First-principles data

Compound, Symmetry, Case, Theory, Remark, Result, experiment
Sc2S3, Fddd, "Cd substituting for Sc (site 1 of 2), 1 in 16", hybrid DFT (HSE06), -, calculated largest gap near E_F 2.020 eV; calculated gap between the highest occupied and lowest unoccupied levels 0.000 eV, "undoped Sc2S3 (Fddd): band gap 2.53 eV (powder, diffuse reflection spectroscopy)"
MgVI4, No. 166, "strontium replacing magnesium, substitution level 1/4", EV93, -, calculated largest gap near E_F 1.496 eV; calculated gap between the highest occupied and lowest unoccupied levels 1.496 eV, -
HgPb2Br4, C2/m, "neutral Pb vacancy, 35-atom cell", SCAN0, -, calculated largest gap near E_F 3.216 eV; calculated gap between the highest occupied and lowest unoccupied levels 3.216 eV, -
Pb8S3SeTe4, R-3m, "neutral Li interstitial, 32-atom cell", DFT (PBEsol), -, calculated largest gap near E_F 0.282 eV; calculated gap between the highest occupied and lowest unoccupied levels 0.000 eV, -
magnesium orthosilicate, No. 164, "tellurium replacing silicon, substitution level 1/6", hybrid DFT (HSE06), -, calculated largest gap near E_F 4.377 eV; calculated gap between the highest occupied and lowest unoccupied levels 4.377 eV, "undoped Mg2SiO4 (forsterite, olivine, Pnma): band gap 8.8 eV (approximate)"
γ-tungsten trioxide, -, "cadmium replacing tungsten (site 2 of 2), substitution level 1/8", M05, -, calculated largest gap near E_F 2.387 eV; calculated gap between the highest occupied and lowest unoccupied levels 2.387 eV; total spin moment m_s of the cell 2 μ_B; maximum local spin moment 1.237 μ_B, WO3 (P21/c): band gap 2.8 eV (n-type)
chalcopyrite copper aluminum disulfide, No. 122, "tellurium replacing sulfur, substitution level 1/16", HSE12s, -, calculated largest gap near E_F 2.822 eV; calculated gap between the highest occupied and lowest unoccupied levels 2.822 eV, undoped CuAlS2 (I-42d): band gap 3.5 eV (optical absorption and thermoreflectance)
ordered In0.75Al0.25Sb, No. 6, -, hybrid DFT (HSE06), -, calculated largest gap near E_F 0.652 eV; calculated gap between the highest occupied and lowest unoccupied levels 0.652 eV, -
BaCa2P2, P-3m1, "neutral Ca vacancy, 45-atom cell", hybrid DFT (HSE06), -, calculated largest gap near E_F 1.476 eV; total spin moment m_s of the cell 2 μ_B; maximum local spin moment 0.226 μ_B, -
In4S3Se3, Pm, "Sn substituting for In (site 3 of 8), 1 in 16", DFT (LDA), -, calculated largest gap near E_F 0.268 eV; calculated gap between the highest occupied and lowest unoccupied levels 0.000 eV, -
InGaAl3As5, No. 8, "neutral interstitial copper, 30-atom host supercell", hybrid DFT (HSE06), -, calculated largest gap near E_F 1.744 eV; calculated gap between the highest occupied and lowest unoccupied levels 0.000 eV, -
ordered In0.25Al0.75P, No. 160, "neutral vacancy on the phosphorus sublattice (site 1 of 4), 32-atom host supercell", hybrid DFT (HSE06), -, calculated largest gap near E_F 1.063 eV; calculated gap between the highest occupied and lowest unoccupied levels 0.000 eV, -
K3NaCu2As2, No. 6, "neutral vacancy on the arsenic sublattice (9-fold site), 32-atom host supercell", r2SCAN+D3(BJ)-ATM, -, calculated largest gap near E_F 0.710 eV; calculated gap between the highest occupied and lowest unoccupied levels 0.192 eV, -
Cd3SSeTe, No. 6, "neutral vacancy on the selenium sublattice (site 2 of 2), 24-atom host supercell", DFT (LDA), -, calculated largest gap near E_F 0.876 eV; calculated gap between the highest occupied and lowest unoccupied levels 0.876 eV, -
α-quartz germanium dioxide, No. 152, "selenium replacing oxygen, dopant: Se, 2.08%", hybrid DFT (HSE06), -, calculated largest gap near E_F 3.504 eV; calculated gap between the highest occupied and lowest unoccupied levels 3.504 eV, "undoped GeO2 (hexagonal, quartz type, P3121): band gap 6.6 eV"
Al2SiTe, No. 122, "germanium replacing aluminum, substitution level 1/16", hybrid DFT (HSE06), doubtful, calculated largest gap near E_F 0.887 eV; total spin moment m_s of the cell 0.500 μ_B; maximum local spin moment 0.096 μ_B, -